Computed values

Crystal & Space group & Case & Functional & Remark & Result & measured \\
\hline
TaNi$_2$Te$_2$(001) surface & Pnma & spin-unpolarized & r2SCAN+rVV10 & - & vacuum work function 4.46 eV & - \\
Ag$_2$SiS$_3$ & P2$_1$/c & - & r²SCAN & - & calculated minimum direct band gap 2.04 eV; calculated energy gap including spin-orbit interaction 1.83 eV & - \\
TlSeS & C2 & - & G0W0 with spin-orbit coupling & - & calculated band gap E$_g$ 1.52 eV & - \\
CdAlSbSe & R3m & - & r²SCAN & - & average volume per atom 29.0 Å^3/atom & - \\
Li$_2$Ta$_3$N$_5$(010) surface & C2/m & - & r²SCAN & - & vacuum work function 2.71 eV & - \\
Ac3CoO6 & Cmc21 & - & r²SCAN & the magnetic order is undecided & largest local moment 2.71 μB; μ_0M_s 0.27 T; energy advantage of parallel spin alignment over the best alternative arrangement 0.0 meV per magnetic atom & - \\
Ta$_2$CrB$_2$ & P4/mbm & - & r²SCAN & - & bulk elastic modulus 295 GPa & - \\
zinc tungstate & P2/c & - & the RPA on the bulk modulus (on r2SCAN's orbitals) & - & bulk modulus in the random-phase approximation 146 GPa & bulk modulus = 153 GPa (ultrasonic velocities) \\